With PET-MAD-S 1.6 (machine-learned potential), we obtain for lithia (space group Pn-3m) a volume of 12 Å³ per atom. Experimentally, Li2O (Fm-3m) has a volume of 8.18 Å³/atom (diffraction).
With PET-OMat-S (machine-learned potential), we obtain for ordered GaP$_{0.25}$As$_{0.75}$ (space group I-42m) a volume of 23 Å³ per atom.
With r²SCAN, we obtain for CoCu4 (space group P-1) a density of states within about 0.4 eV of the Fermi level of 0.416 states/eV per atom and a largest spin moment on one atom of 1.845 μB.
With PBE, we obtain for CoAl (space group C2/m) (+2% biaxial strain in the (010) plane, other dimensions held) a mean distance to the nearest neighbour of 2.448 Å, a shortest distance from Co to its first shell of neighbours of 2.426 Å and a longest distance from Co to its first shell of neighbours of 3.082 Å.
With PBE, we obtain for Ag6SiMoO8 (space group R3) a lattice constant a of 9.316 Å, a lattice constant c of 10.10 Å, a density of 5.902 g/cm³, a mean distance to the nearest neighbour of 1.895 Å, a shortest distance from O to its first shell of neighbours of 1.663 Å and a longest distance from O to its first shell of neighbours of 1.805 Å.
With PBEsol, we obtain for ordered Ge$_{0.5}$Si$_{0.5}$O$_2$ (space group P-6m2) (remark: doubtful) a hole mass (harmonic mean over directions) of 1.813 m_e.
With r²SCAN, we obtain for a 2D sheet of aluminium iodide a lowest optical phonon at the zone centre (negative if imaginary) of 50.70 cm⁻¹.
Calculations on ZnGePAs (space group P3m1) (cell parameters taken from ZnPbPAs) with PBEsol yield a density of states within about 0.2 eV of the Fermi level of 0.103 states/eV per atom.
Calculations on L10 CuNi (uniaxial [100] strain of +3%) with MEAM (force field) yield a lowest optical phonon at the zone centre (negative if imaginary) of 186.0 cm⁻¹.
Calculations on Ti$_5$V$_2$C$_2$N$_5$ (space group R3m) (biaxial ε$_∥$ = +3%, (0001) plane) with rev-vdW-DF2 yield a density of states within about 0.4 eV of the Fermi level of 0.481 states/eV per atom.
Calculations on CoCrSi$_2$ (space group P2$_1$) with PBE yield a volume of 12 Å³ per atom.
With PBEsol, we obtain for copper iron tin sulfide (space group Fmm2) a longest distance from Fe to its first shell of neighbours of 2.245 Å.
With r²SCAN, we obtain for BeGa2O4 (space group P21/m) (+3.6% biaxial strain in the (001) plane) a volume of 12 Å³ per atom.
Calculations on sodium ferrite (space group C2/m) (biaxial ε$_∥$ = +1%, (100) plane) with SCAN yield a magnetic moment of 0.0 μB per atom. Measurements on unstrained NaFeO2 (R-3m) find a saturation moment per atom of 1.25 μB (in a saturating field, pulsed-field magnetization to 25 T).
With LDA, we obtain for SiGe (space group P63/mmc) a formation energy of 0.3 eV per atom.
Calculations on a 2D sheet of titanium diselenide (cell parameters taken from TiS$_2$) with HSE06 (remark: doubtful: this k-mesh is coarse for a metal) yield a work function of 5.2 eV.
With PBEsol, we obtain for Zr$_3$Al$_3$C$_5$ (space group P6$_3$/mmc) (biaxial ε$_∥$ = +1%, (0001) plane) a volume of 12 Å³ per atom.
Calculations on ZrWS$_2$ (space group Pmm2) with WC yield a density of states within about 0.2 eV of the Fermi level of 0.549 states/eV per atom and a mean Fermi velocity of 4.630 10⁵ m/s.
With r2SCAN+rVV10, we obtain for PdN$_6$H$_{12}$O$_4$ (space group C2/m) (biaxial ε$_∥$ = +1.2%, (001) plane) a theoretical band gap of 0.2 eV.
With PBE, we obtain for potassium chloride a formation energy of -2.0 eV per atom. In the lab, KCl (Fm-3m) shows a formation enthalpy of -436.75 kJ/mol (298.15 K).
Calculations on SnGe3Se4 (space group Cm) with HSE06 (remark: doubtful: the step to a band edge, which was taken from another method's bands, may not hold here) yield a theoretical band gap of 0.0 eV.
Calculations on Ga$_2$AlPAs$_2$ (space group I-4m2) (biaxial ε$_∥$ = -1.2%, (100) plane) with PBEsol+D3(BJ) yield an electron effective mass of 0.35 electron masses.
Calculations on SrSnBi$_2$ (space group I4/mmm) (+1.6% strain along the [110] axis, no transverse cell relaxation) with BLYP (remark: doubtful: it relaxed to a cell whose proportions differ from the given one's by over 8%) yield a theoretical band gap of 0.0 eV.
With PBE, we obtain for NaLaSn2O6 (space group P4/mmm) a volume of 14 Å³ per atom.